Simulation summary

Experimentally, unstrained Ti3La4O12 (12R, R-3) has a = 5.551, c = 26.178 Å. PBEsol gives Ti₃La₄O₁₂ (#148) (-2.25% equibiaxial strain in (0001)) a lattice parameter a of 5.407 angstrom, a c-axis length of 26.45 angstrom, a density ρ of 6.629 g/cm³, a mean distance to the closest neighbouring atom of 1.997 angstrom, a minimum first-shell distance around O of 1.850 angstrom and a maximum first-shell O–neighbour separation r_max of 2.053 angstrom.

PBEsol gives Li2CoMn3O8 (R3m) (+1% biaxial strain in the (0001) plane) a lattice parameter a of 5.748 angstrom, a c-axis length of 13.98 angstrom, a density ρ of 4.552 g/cm³, a mean distance to the closest neighbouring atom of 1.892 angstrom, a minimum first-shell distance around Co of 1.884 angstrom and a maximum first-shell Co–neighbour separation r_max of 1.948 angstrom.

Measurements on AlNbO4 (C2/m) find a = 12.156, b = 3.735, c = 6.489 Å (X-ray powder diffraction, on the paper's own axes). PBEsol predicts that monoclinic AlNbO4 (C2/m) has a lattice parameter a of 12.15 angstrom, a b of 3.764 angstrom, a c-axis length of 6.474 angstrom, a density ρ of 4.335 g/cm³, a mean distance to the closest neighbouring atom of 1.859 angstrom and a conventional unit cell angle β of 107.8 °.

Experiment gives TiO2 (C2/m) a = 12.179, b = 3.741, c = 6.525 Å (powder, diffraction, on the paper's own axes). Experiment gives unstrained TiO2 (TiO2(B), monoclinic, C2/m) a density of 3.73 g/cm³. PBEsol predicts that titanium(IV) oxide-B (+2.4% equibiaxial strain in (010)) has a lattice parameter a of 12.47 angstrom, a b of 3.662 angstrom, a c-axis length of 6.694 angstrom, a density ρ of 3.629 g/cm³, a mean distance to the closest neighbouring atom of 1.856 angstrom and a minimum first-shell distance around Ti of 1.781 angstrom.